First-principles data

Calculations on vanadium(II) oxide (P63/mmc, hexagonal) with HSEsol yield an atomic volume of 9.5 Å³ per atom. As measured, VO (Fm-3m) has a volume of 8.74 Å³/atom (diffraction).